HISS run on PdNiGe (space group #129), Ga-for-Ni substitution (Ga(Ni)), 1 of 8 replaced finished: near-Fermi-level density of states (DOS, window half-width ≈ 0.4 eV) = 0.293 states/eV per atom
r²SCAN run on Ca2NiZn7 (space group C222) (remark: doubtful) finished: near-Fermi-level density of states (DOS, window half-width ≈ 0.4 eV) = 0.427 states/eV per atom
GGA-PBEsol run on CaAuZnGa2 (space group #44), neutral vacancy on the Ga sublattice (V(Ga)) (5-fold site), periodic cell with 25 atoms finished: near-Fermi-level density of states (DOS, window half-width ≈ 0.4 eV) = 0.407 states/eV per atom
LDA run on L12 Fe3Pt (space group #221) finished: near-Fermi-level density of states (DOS, window half-width ≈ 0.4 eV) = 1.396 states/eV per atom, spin polarization P close to the Fermi level = -25.46 %, largest atomic spin magnetic moment = 2.598 μB [observed: ordered moment = 2.7 μB (for Fe)]
HISS run on Zr3Pd4Sb4 (space group #1), neutral interstitial Zr (Zr(i)), periodic cell with 33 atoms finished: near-Fermi-level density of states (DOS, window half-width ≈ 0.4 eV) = 0.320 states/eV per atom
GGA-PBEsol run on MgNi2IrO6 (space group #146), neutral vacancy on the Ni sublattice (V(Ni)) (site 2 of 2), periodic cell with 40 atoms finished: near-Fermi-level density of states (DOS, window half-width ≈ 0.4 eV) = 0.608 states/eV per atom, cell spin magnetic moment = 0.061 μB, largest atomic spin magnetic moment = 0.632 μB
LDA run on Y2TiPd9 (space group #123) finished: near-Fermi-level density of states (DOS, window half-width ≈ 0.4 eV) = 0.534 states/eV per atom
LDA run on Ag6ZnGa5 (space group #12), neutral Ga-on-Ag antisite (Ga(Ag)) (site 2 of 2), periodic cell with 36 atoms finished: near-Fermi-level density of states (DOS, window half-width ≈ 0.4 eV) = 0.330 states/eV per atom
GGA-PBEsol run on Zr6CoAs2 (space group #157), neutral interstitial Co (Co(i)), periodic cell with 27 atoms finished: near-Fermi-level density of states (DOS, window half-width ≈ 0.4 eV) = 0.805 states/eV per atom
GGA-PBEsol run on VPt3 (space group #221), Mn-for-Pt substitution (Mn(Pt)), 1 of 24 replaced (remark: doubtful) finished: near-Fermi-level density of states (DOS, window half-width ≈ 0.4 eV) = 0.995 states/eV per atom, spin polarization P close to the Fermi level = 63.73 %, cell spin magnetic moment = 6.883 μB, largest atomic spin magnetic moment = 2.968 μB
TASK run on Hf4Ti4Ni3Pd (space group #6) finished: near-Fermi-level density of states (DOS, window half-width ≈ 0.4 eV) = 0.725 states/eV per atom
r²SCAN run on YZr2N3 (space group #139), C-for-N substitution (C(N)) (next to 1 Y and 5 Zr), 1 of 15 replaced finished: near-Fermi-level density of states (DOS, window half-width ≈ 0.4 eV) = 0.238 states/eV per atom
r²SCAN run on YTa2Ni9 (space group #166), neutral vacancy on the Ta sublattice (V(Ta)), periodic cell with 36 atoms finished: near-Fermi-level density of states (DOS, window half-width ≈ 0.4 eV) = 1.016 states/eV per atom
GGA-PBEsol run on VCr2Fe6 (space group #71) (remark: doubtful) finished: near-Fermi-level density of states (DOS, window half-width ≈ 0.4 eV) = 0.951 states/eV per atom, spin polarization P close to the Fermi level = 8.34 %, largest atomic spin magnetic moment = 2.091 μB
optB88-vdW run on Ta2OsRu (space group #5) finished: near-Fermi-level density of states (DOS, window half-width ≈ 0.4 eV) = 0.707 states/eV per atom
r2SCAN+D3(BJ) run on ordered CaMg1.5Zn0.5 (space group #166), neutral interstitial O atom (O(i)), periodic cell with 24 atoms finished: near-Fermi-level density of states (DOS, window half-width ≈ 0.4 eV) = 0.533 states/eV per atom
r²SCAN run on Mg3Y3RhCuZn (space group #143), La-for-Y substitution (La(Y)), 1 of 9 replaced finished: near-Fermi-level density of states (DOS, window half-width ≈ 0.4 eV) = 0.736 states/eV per atom
SCAN run on D022 vanadium trialuminide (space group #139), Fe-for-vanadium substitution (Fe(V)), with 11.1% iron finished: near-Fermi-level density of states (DOS, window half-width ≈ 0.4 eV) = 0.213 states/eV per atom, spin polarization P close to the Fermi level = 11.10 %, cell spin magnetic moment = 2.333 μB, largest atomic spin magnetic moment = 2.412 μB
r2SCAN+SOC run on CaRu4Sn6 (space group #121) finished: near-Fermi-level density of states (DOS, window half-width ≈ 0.4 eV) = 0.634 states/eV per atom
rVV10 run on Nb9Bi2S16 (space group #12), distant dopant pair finished: near-Fermi-level density of states (DOS, window half-width ≈ 0.4 eV) = 0.536 states/eV per atom, pair association energy (negative favors association) = 0.155 eV
HISS run on PtPd6Au (space group #123), neutral vacancy on the Pd sublattice (V(Pd)) (next to 2 Au, 8 Pd and 2 Pt), periodic cell with 32 atoms finished: near-Fermi-level density of states (DOS, window half-width ≈ 0.4 eV) = 0.870 states/eV per atom
r²SCAN run on CaNi3CuB (space group #191), Ag-for-Cu substitution (Ag(Cu)), 1 of 6 replaced finished: near-Fermi-level density of states (DOS, window half-width ≈ 0.4 eV) = 0.359 states/eV per atom
SCAN+rVV10 run on HfNb3O8 (space group R-3m), N substituting for O (site 1 of 4), 4.17% N (remark: doubtful: the average over energy may be far from the value at the Fermi level itself, and can even change the other way) finished: near-Fermi-level density of states (DOS, window half-width ≈ 0.4 eV) = 0.736 states/eV per atom
revTPSS run on A15 niobium-germanium (space group #223) finished: near-Fermi-level density of states (DOS, window half-width ≈ 0.4 eV) = 1.099 states/eV per atom
HSE06 run on ordered PtS0.25SeTe0.75 (space group #1), Sb-for-Pt substitution (Sb(Pt)) (next to 1 S, 1 Se and 4 Te), 1 of 8 replaced finished: near-Fermi-level density of states (DOS, window half-width ≈ 0.4 eV) = 0.198 states/eV per atom
r2SCAN+SOC run on TiW7 (space group P4/mmm), V substituting for Ti, 1 in 4 finished: near-Fermi-level density of states (DOS, window half-width ≈ 0.4 eV) = 0.386 states/eV per atom
GGA-PBEsol run on CoPt3Se8 (space group R-3m) finished: near-Fermi-level density of states (DOS, window half-width ≈ 0.4 eV) = 0.405 states/eV per atom
optPBE-vdW run on Ca2Au3Zn4Al (space group #21), Ag-for-Zn substitution (Ag(Zn)) (site 1 of 3), 1 of 12 replaced finished: near-Fermi-level density of states (DOS, window half-width ≈ 0.4 eV) = 0.429 states/eV per atom
GGA-PBEsol run on MnNi6Sb (space group #187), Ag-for-Ni substitution (Ag(Ni)) (site 2 of 2), 1 of 18 replaced (remark: not the ground state) finished: near-Fermi-level density of states (DOS, window half-width ≈ 0.4 eV) = 1.018 states/eV per atom, spin polarization P close to the Fermi level = 4.38 %, cell spin magnetic moment = 13.82 μB, largest atomic spin magnetic moment = 3.458 μB
BEEF-vdW run on SrCuGa6 (space group #123) finished: near-Fermi-level density of states (DOS, window half-width ≈ 0.4 eV) = 0.246 states/eV per atom
r2SCAN+SOC run on RhPtPdSn (space group #47), neutral Rh-on-Sn antisite (Rh(Sn)), periodic cell with 32 atoms finished: near-Fermi-level density of states (DOS, window half-width ≈ 0.4 eV) = 0.913 states/eV per atom
GGA-PBEsol run on Mg4YPt2 (space group #136), neutral Mg-on-Y antisite (Mg(Y)), periodic cell with 28 atoms finished: near-Fermi-level density of states (DOS, window half-width ≈ 0.4 eV) = 0.465 states/eV per atom